When Cr2 Cu1 S4 in I41/amd, no. 141 is calculated with DFT-PBE, the density of states within about 0.4 eV of the Fermi level is 0.407 states/eV per atom, the spin polarisation near the Fermi level is 81.22 % and the largest spin moment on one atom is 2.713 μB.

When an atomically thin sheet of Ga1 In3 Se2 Te2 in Cm, no. 8 (1 layer) is calculated with SevenNet-l3i5+D3(BJ) (machine-learned potential), the cleavage energy is 0.25 J/m².

When chalcopyrite-type ZnSiP2(110) (9.6 Å film) is calculated with SevenNet-0 (machine-learned potential), the surface energy is 0.64 J/m².

When an atomically thin sheet of Se2 Te2 Ti1 W1 is calculated with WC, the formation energy is -0.51 eV per atom.

We ran LAK on ordered Sn0.5Si0.5O2(010) in Pc, no. 7 (16.0 Å film) (remark: doubtful: it includes the strain energy of another functional's geometry) and found that its surface energy is 0.93 J/m².

We ran DFT (LDA) on L12 Cu3Ag in Pm-3m and found that its density of states within about 0.4 eV of the Fermi level is 0.302 states/eV per atom.

We ran DFT-PBEsol on a neutral vacant O site (Va_O) in K2 Mo1 O4 in Fd-3m, no. 227 (28-atom cell, from the pure elements) and found that its formation energy is 5.19 eV.

When the (100) surface of CoFe in Cmmm (5.6 Å film) is calculated with DFT-PBE, the mean distance to the nearest neighbour is 2.369 Å, the distance between the film's outermost nuclei is 4.200 Å and the shortest distance between two atoms is 2.358 Å.

We ran rev-vdW-DF2 on a sheet of CoNiAsI in P3m1 (4 layers) (remark: doubtful) and found that its work function is 3.90 eV.

When the (0001) surface of α-quartz SiO2 in P3221 (7.3 Å film) is calculated with DFT-r2SCAN, the ionization potential is 8.77 eV. Measurements on SiO2 (amorphous) find an ionisation energy of 9.4 eV.

When Co3 Fe3 Si2 in R3m, no. 160 is calculated with DFT-PBEsol, the density of states within about 0.4 eV of the Fermi level is 0.608 states/eV per atom, the spin polarisation near the Fermi level is -20.08 % and the largest spin moment on one atom is 2.690 μB.

We ran DFT-PBE on Nb1 O4 V1(100) in I-4m2, no. 119 (7.8 Å film) and found that its mean distance to the nearest neighbour is 1.909 Å, its distance between the film's outermost nuclei is 6.316 Å and its shortest distance between two atoms is 1.807 Å.

We ran DFT-PBE on Pb1 S2 Sn1(10-10) in R-3m, no. 166 (7.1 Å film) (remark: doubtful: it includes the strain energy of another functional's geometry) and found that its surface energy is 0.34 J/m².

We ran DFT-PBEsol on TaPb2SiGe4 in P-42m and found that its formation energy is 0.49 eV per atom.

When ScIn3O6 in R32 is calculated with DFT-PBEsol, the mean electron effective mass is 0.26 electron masses.

When a Zn-for-Ge substitution (Zn_Ge) in ordered TiSi0.5Ge0.5 in P2/m, no. 10 (under +1.5% of biaxial strain in the (001) plane (on the ordered crystal's own axes), 1 in 6) is calculated with DFT-PBE (remark: doubtful: it includes the strain energy of another functional's geometry), the substitution energy is 0.21 eV.

We ran PBE+D3(BJ) on ordered AlP0.6As0.4(100) in Imm2, no. 44 (5.9 Å film) (remark: doubtful: it includes the strain energy of another functional's geometry) and found that its surface energy is 1.16 J/m².

When an As-for-Te substitution (As_Te) (site 1 of 4) in ordered CdSe0.2Te0.8 in R3m, no. 160 (1 in 16) is calculated with PET-OMat-S (machine-learned potential), the substitution energy is 1.11 eV.

When an O-for-N substitution (O_N) (site 1 of 2) in β-Sn3N4 in P63/m, no. 176 (1 in 16) is calculated with DFT-PBEsol, the lattice constant a is 8.839 Å, the lattice constant c is 3.458 Å, the mean distance from the doped site to its 3 nearest neighbours is 2.089 Å and the change in volume per atom is 0.878 %.

When As1 Cu1 N2(110) in I-42d, no. 122 (4.8 Å film) is calculated with DFT-PBE, the work function is 5.13 eV.

We ran DFT-PBE on a Zn-for-In substitution (Zn_In) in Bi1 In1 in P4/nmm, no. 129 (1 in 16) and found that its substitution energy is 0.45 eV.

When Ga substituting for Sn (site 1 of 2) in Sn3GeO8 in Cmmm (1 in 6) is calculated with DFT-PBE, the substitution energy is 1.27 eV.

When ordered GaP0.5As0.5(001) in C2/m, no. 12 (6.7 Å film) is calculated with HSE06@PBE, the calculated smallest direct gap is 1.242 eV. When GaP0.5As0.5 (alloy, F-43m) is measured, the smallest direct gap is 2.04 eV (polycrystal, 1e+17 carriers per cm³, 300 K, electroreflectance).

We ran PET-OMat-S+D3(BJ) (machine-learned potential) on the neutral Li interstitial (Li_i) in ordered Ga0.5Al0.5P in R3m, no. 160 (32-atom cell, from the pure elements) and found that its formation energy is -0.38 eV.

When Fe3 Sn1(110) in Fm-3m, no. 225 (6.3 Å film) is calculated with MACE-MPA-0 (machine-learned potential), the surface energy is 1.43 J/m².

We ran DFT-PBE on a neutral vacant Ag site (Va_Ag) (site 1 of 2) in Ag1 Li1 in P3m1, no. 156 (36-atom cell) and found that its density of states within about 0.4 eV of the Fermi level is 0.346 states/eV per atom.

When the (001) surface of NiNbO4 in P2/c (5.0 Å film) is calculated with DFT-HSE06, the net magnetic moment is 0.17 μB per atom.

We ran AM05 on a neutral vacant Zr site (Va_Zr) in rock-salt ZrN in Fm-3m, no. 225 (32-atom cell) and found that its density of states within about 0.4 eV of the Fermi level is 0.322 states/eV per atom.

When As4 Cd1 Ge2 Mg1 in I-4, no. 82 is calculated with DFT-PBEsol, the transverse speed of sound in a polycrystal is 2.345 km/s and the elastic Debye temperature is 267.6 K.

We ran DFT-PBE on As substituting for Si (site 1 of 5) in Co2Ni2Si7Ge in Fmm2 (1 in 14) and found that its density of states within about 0.4 eV of the Fermi level is 0.231 states/eV per atom.

When a Ge-for-P substitution (Ge_P) in Al4 N1 P3 in P-43m, no. 215 (1 in 12) is calculated with mBJ, the largest spin moment on one atom is 0.301 μB.

We ran DFT-r2SCAN on quartz-type GeO2 and found that its volume is 13.6 Å³ per atom. In the lab, it shows a volume of 13.54 Å³/atom (298 K, diffraction).